r²SCAN predicts that Cu6Sn (R-3m) has a cell volume per atom of 13.0 Å³ per atom.

rSCAN gives Ba2WInO6 (Fm-3m) a cell volume per atom of 14.1 Å³ per atom.

PBEsol predicts that RbAuC2 (P4/mmm) has a cell volume per atom of 25.7 Å³ per atom.

MACE-MPA-0 (machine-learned potential) gives Ta2Co2SiGe (Pm) a cell volume per atom of 14.5 Å³ per atom.

As measured, V2MoO8 (Cmm2) at ambient pressure has a volume of 13.18 Å³/atom (diffraction). HSE06 predicts that V2MoO8 (C2/m) (at 8 GPa) has a cell volume per atom of 11.8 Å³ per atom.

rVV10 gives Mo4Se2TeS5 (Cm) a cell volume per atom of 20.9 Å³ per atom.

r²SCAN predicts that RuCo3Si8 (Cmmm) (at 12 GPa) has a cell volume per atom of 12.4 Å³ per atom.

r²SCAN gives BaZn2Bi2 (I4/mmm) a cell volume per atom of 28.4 Å³ per atom.

PBEsol gives strontium hexafluorogermanate (R-3m) a cell volume per atom of 12.5 Å³ per atom.

Experimentally, unstrained TaRu (P4/mmm) has a volume of 15.37 Å³/atom (diffraction). r²SCAN predicts that tetragonal TaRu (+1.5% uniaxial strain along [001]) has a cell volume per atom of 15.8 Å³ per atom.

HSE06 gives Sc4As2Se3 (C2/m) a cell volume per atom of 23.2 Å³ per atom.

PBEsol gives PdHgF6 (R-3) a cell volume per atom of 13.9 Å³ per atom.

r²SCAN gives InAl4P4As (I-4) a cell volume per atom of 21.9 Å³ per atom.

LDA predicts that InAlAs2 (P3m1) has a cell volume per atom of 24.7 Å³ per atom.

PBEsol predicts that MnFe (P-6m2) (P-6m2 order with 56% unlike pairs) has a cell volume per atom of 10.2 Å³ per atom.

HSE06 gives delafossite YCuO2 (R-3m) (-2.4% biaxial strain in the (10-10) plane) a cell volume per atom of 14.9 Å³ per atom.

PBEsol gives Pb4STe3 (R-3m) a cell volume per atom of 31.3 Å³ per atom.

r²SCAN gives Al5N2P2As (I-4m2) a cell volume per atom of 16.1 Å³ per atom.

PET-MAD-S 1.6+D3(BJ) (machine-learned potential) predicts that C2H3As (Cmc21) has a cell volume per atom of 13.6 Å³ per atom.

PET-OMat-S (machine-learned potential) gives RhNi7 (Fm-3m) (-0.8% biaxial strain in the (001) plane) a cell volume per atom of 11.2 Å³ per atom.

MS-PBEl predicts that Mg3La4Sn (R-3m) has a cell volume per atom of 30.9 Å³ per atom.

SevenNet-0 (machine-learned potential) predicts that Na2ScTiSe4 (P2/m) has a cell volume per atom of 22.5 Å³ per atom.

SevenNet-l3i5 (machine-learned potential) predicts that Fe6Ga2N (P4/mmm) (+0.8% biaxial strain in the (001) plane) has a cell volume per atom of 11.3 Å³ per atom.

r²SCAN predicts that Sc3VRu4 (R-3m) (-1.5% biaxial strain in the (0001) plane) has a cell volume per atom of 15.3 Å³ per atom.

Measurements on C8H8Br4 (P21/c) at ambient pressure find a volume of 13.40 Å³/atom (173 K, diffraction). HSE06+D3(BJ) gives C8H8Br4 (P21/c) (at 1.5 GPa) a cell volume per atom of 11.9 Å³ per atom.

rev-vdW-DF2 gives elemental nitrogen (R-3c) (remark: doubtful: two programs disagree under rev-vdW-DF2) a cell volume per atom of 20.4 Å³ per atom.

PBEsol predicts that Al3S4 (Cmmm) has a cell volume per atom of 17.3 Å³ per atom.

r²SCAN predicts that Ti5Cr3 (P4/mmm) has a cell volume per atom of 14.8 Å³ per atom.

SevenNet-l3i5 (machine-learned potential) gives Ga2Al2NAs3 (P-4m2) a cell volume per atom of 20.1 Å³ per atom.

r²SCAN predicts that Sc4AsSe4 (C2/m) has a cell volume per atom of 22.5 Å³ per atom.

r²SCAN+D3(BJ)-ATM gives In2Si2S5O (Cm) a cell volume per atom of 20.2 Å³ per atom.

PBEsol predicts that Rb3VCO8 (Cm) has a cell volume per atom of 16.4 Å³ per atom.